Ca2MgRh3(10-10) surface in P63/mmc, no. 194, 14.2 Å film; BLYP; work function 1.91 eV
Nb4C2SiSn in P-6m2, neutral Si-on-C antisite, 32-atom cell; r2SCAN; electronic DOS in a window of about ±0.4 eV centered on the Fermi energy 0.443 states/eV per atom
PdZn3 in C2/m, neutral Zn vacancy (site 3 of 3), 32-atom cell, Pd-rich; GAM (remark: doubtful: it includes the strain energy of another functional's geometry); ΔE_f 0.86 eV
Mg4Cu5Zn(110) surface in P4/mmm, no. 123, 8.7 Å film; HSE06 (remark: doubtful: it includes the strain energy of another functional's geometry); E_surf 0.99 J/m²
La6InGe2 in P-62m, no. 189; PET-OMAD-S (machine-learned potential); formation energy from the elements -0.58 eV per atom
BaGe2As2 in P42mc, no. 105, tellurium-for-arsenic substitution, 1 in 16; HSE06; substitution energy 0.47 eV
ZrTi2AgN in P4/mmm, no. 123, hafnium-for-zirconium substitution, 12.5% Hf; r2SCAN; electronic DOS in a window of about ±0.4 eV centered on the Fermi energy 0.735 states/eV per atom
In4AlPAs4 in Cm, no. 8, neutral aluminum-on-indium antisite (site 4 of 4), 30-atom cell, from the pure elements; PBEsol; ΔE_f -0.45 eV
Bi4Si3O12 in I-43d, no. 220, titanium-for-bismuth substitution, 1 in 8; r2SCAN50; computed widest band gap in the vicinity of the Fermi level 7.840 eV; computed gap between the highest occupied and lowest unoccupied levels 7.840 eV; total spin magnetic moment of the cell 1 μ_B; largest local magnetic moment (spin contribution) 0.765 μ_B [measured: undoped Bi4Si3O12 (I-43d): optical gap = 4.35 eV (single crystal, transmission cut-off wavelength)]
AuIn, (001) film, about 13 Å thick; MVS; computed E_g 0.00 eV
Hf2SnS4Se2 in Cm, no. 8, sheet, 2 layers; HSE06+D3; average nearest-neighbour interatomic distance 2.542 Å; distance between the outermost atomic planes 9.441 Å; avg. interlayer spacing 6.274 Å
K2AgVCl6(10-10) surface in P-3m1, no. 164, 11.9 Å film; SevenNet-0 (machine-learned potential); E_surf 0.07 J/m²
AuCoS2(10-10) surface in R-3m, no. 166, 5.7 Å film; HSE06 (remark: doubtful); work function 5.49 eV
CaZn3Ga in I4mm, (100) surface, 4.2 Å film; r2SCAN; electronic DOS in a window of about ±0.2 eV centered on the Fermi energy 0.583 states/eV per atom
Pd3Au4(010) surface in Immm, no. 71, 9.8 Å film; MS0; electronic DOS in a window of about ±0.2 eV centered on the Fermi energy 0.731 states/eV per atom
SrLaSi4(100) surface in I-4m2, no. 119, 6.6 Å film; HSE06; work function 3.42 eV
HfTaSe3Te in P3m1, no. 156, iodine-for-tellurium substitution, 1 in 4; vdW-DF2 (remark: doubtful: it includes the strain energy of another functional's geometry); substitution energy -1.22 eV
beta-ZnMoO4(001) surface, 4.9 Å film; HSEsol; computed E_g 4.87 eV [measured: ZnMoO4 (P2/c): optical gap = 3.17 eV (at an unstated temperature, by optical absorption, on a powder of microcrystals)]
Ca6AuSb2 in P-62m, (10-10) surface, 14.2 Å film; HSE06 (remark: doubtful); work function 2.72 eV
Fe2Ge, (110) film, about 11 Å thick, with Mn for the outermost Fe; r2SCAN; electronic DOS in a window of about ±0.2 eV centered on the Fermi energy 0.583 states/eV per atom; spin polarization near the Fermi level -41.70 %; largest local magnetic moment (spin contribution) 3.612 μ_B
Ti5Co6Cu in Immm; HSE06; computed E_g 0.00 eV
BaPtP2 in P2/m, no. 10, neutral barium monovacancy, 32-atom cell; optPBE-vdW; electronic DOS in a window of about ±0.4 eV centered on the Fermi energy 0.291 states/eV per atom
Ba2AlNbO6 in Fm-3m, no. 225; r2SCAN; cell parameter a 7.976 Å
Hf3Zr2S2Se8 in Cm, no. 8, sheet, 2 layers; r2SCAN+D3(BJ); ionization energy 6.00 eV
RbGaHf2O6 in P4/mmm, no. 123; r2SCAN; cell parameter a 5.970 Å; c 4.044 Å
Nb3S4 in P63/m, Ag substituting for Nb, 1 in 12; optB88-vdW; electronic DOS in a window of about ±0.4 eV centered on the Fermi energy 0.415 states/eV per atom
A15 V3Pd in Pm-3n, no. 223, gallium-for-vanadium substitution, 1 in 24; r2SCAN+SOC; electronic DOS in a window of about ±0.4 eV centered on the Fermi energy 1.144 states/eV per atom
15R-SiC; HSE06; computed widest band gap in the vicinity of the Fermi level 2.865 eV; computed gap between the highest occupied and lowest unoccupied levels 2.865 eV [measured: band gap = 3.02 eV (15R, 0 K, indirect)]
Sn3SbBi3 in P-1, no. 2, aluminum-for-tin substitution (site 2 of 3), 16.7% Al; r2SCAN; cell parameter a 7.024 Å; b-axis lattice constant 6.961 Å; c 9.329 Å; average nearest-neighbor distance at the 6-coordinate dopant site 2.974 Å; lattice volume change on a per-atom basis -2.258 %
NbMo3S2Se6 in P-6m2, no. 187, arsenic-for-selenium substitution (site 3 of 3), 1 in 18; HSE06+D3(BJ); substitution energy 1.63 eV
Ga3Al2As4Sb in Cm, no. 8; HSE06; volume per atom 24.1 Å^3/atom
Cu3Au-type Ni3In, calcium-for-nickel substitution, 1 in 24; r2SCAN; cell parameter a 3.746 Å; average nearest-neighbor distance at the 12-coordinate dopant site 2.786 Å; lattice volume change on a per-atom basis 3.876 %